Computed values

## WV2MoO10 (P-4), [100] axis strained uniaxially by -1%
PET-OMat-S+D3(BJ) (machine-learned potential) results
volume: 14 Å³ per atom

## W3MoO12 (I4mm), +1.5% (100) biaxial strain
PET-OMat-S (machine-learned potential) results
volume: 15 Å³ per atom

## Ta (Im-3m), +1% biaxial strain in the (001) plane
CHGNet 0.3.0 (machine-learned potential) results
volume: 18 Å³ per atom
experiment: unstrained Ta (Im-3m): volume = 18.01 Å³/atom (diffraction)

## PbMg2SSe2 (P-3m1)
r2SCAN+rVV10 results
volume: 22 Å³ per atom

## Ta2NbPO10 (Pmm2)
GGA-PBEsol results
volume: 11 Å³ per atom

## SnOS (P213), +2% uniaxial strain along [110]
PET-OMat-S (machine-learned potential) results
volume: 16 Å³ per atom

## Mg3Zn2O5 (R-3m)
GGA-PBE results
volume: 10 Å³ per atom

## rhombohedral perovskite mercury titanate (R-3c), [1-100] axis strained uniaxially by -1%
PET-MAD-S 1.6 (machine-learned potential) results
volume: 11 Å³ per atom

## Fe6AlBiN2 (Fm-3m)
PET-OMat-S (machine-learned potential) results
volume: 12 Å³ per atom

## CSi9 (R3m)
GGA-PBE results
volume: 18 Å³ per atom

## SnGeTi4O12 (C2)
rigid-ion Morse (force field) results
remark: doubtful
volume: 19 Å³ per atom

## HfPtS2Se2 (P-3m1)
PBE+D3(BJ) results
volume: 21 Å³ per atom

## In3PSb2 (P3m1)
GGA-PBEsol results
volume: 31 Å³ per atom

## Nb3WSi2 (C2)
PET-MAD-S 1.6 (machine-learned potential) results
volume: 16 Å³ per atom

## Tl2InBiF6 (Fm-3m)
GGA-PBEsol results
volume: 21 Å³ per atom

## B-phase vanadium dioxide, +2% (100) biaxial strain
MACE-MPA-0 (machine-learned potential) results
volume: 12 Å³ per atom
experiment: unstrained VO2 (C2/m): volume = 11.42 Å³/atom (diffraction)

## RuCoNi (C2/m), -1.5% uniaxial strain along [010]
GGA-PBEsol results
volume: 11 Å³ per atom

## Pt4GeSi3 (Pm)
GGA-PBE results
volume: 16 Å³ per atom

## KNaTa2O6 (P4/mmm), +2.4% (110) biaxial strain
GGA-PBE results
volume: 13 Å³ per atom

## Eu2Mg7F18 (P-1)
PBE+U results
volume: 12 Å³ per atom

## 2H-silicon carbide
GGA-PBEsol results
volume: 10 Å³ per atom
experiment: volume = 10.34 Å³/atom (diffraction)

## manganese phosphide (MnP) (Pnma)
GGA-PBEsol results
volume: 11 Å³ per atom
experiment: volume = 12.34 Å³/atom (diffraction)

## CoAg3Cu2Sn6 (P-3m1)
PET-OMat-S (machine-learned potential) results
volume: 21 Å³ per atom

## Ti2CN (P3m1), [0001] axis strained uniaxially by +2.4%
GFN1-xTB (tight binding) results
volume: 10 Å³ per atom

## CSiO4 (F-43m)
PW91 results
volume: 14 Å³ per atom

## La2MoN2O2 (P-6m2), P = 3 GPa
SevenNet-0 (machine-learned potential) results
remark: doubtful: it relaxed to a cell whose proportions differ from the given one's by over 8%
volume: 16 Å³ per atom

## TaNbO5 (P2/m), -0.5% (100) biaxial strain
CHGNet 0.3.0 (machine-learned potential) results
volume: 18 Å³ per atom

## AuFeC2O6 (R-3)
MACE-MPA-0 (machine-learned potential) results
remark: not the ground state; doubtful: it relaxed to a cell whose proportions differ from the given one's by over 8%
volume: 12 Å³ per atom

## HfSnO4 (Cmmm), +2% (001) biaxial strain
PET-OMAD-S (machine-learned potential) results
volume: 13 Å³ per atom

## RbAsF6 (R-3)
CHGNet 0.3.0 (machine-learned potential) results
remark: doubtful
volume: 17 Å³ per atom

## titanium monofluoride (TiF) (P42/mmc), P = 10 GPa
LDA results
volume: 12 Å³ per atom

## HfNiSi4 (R-3m)
GGA-PBEsol results
volume: 15 Å³ per atom